Calculated properties

| compound | symmetry | lab value | functional | average volume per atom [Å³ per atom] |
|---|---|---|---|---|
| CaMg2 | Fd-3m | CaMg2 (P63/mmc): volume 28.74 Å³/atom (293 K, diffraction) | PBEsol | 27.6 |
| TlSmW2O8 | C2/c | volume 13.82 Å³/atom (diffraction) | r²SCAN+rVV10 | 13.5 |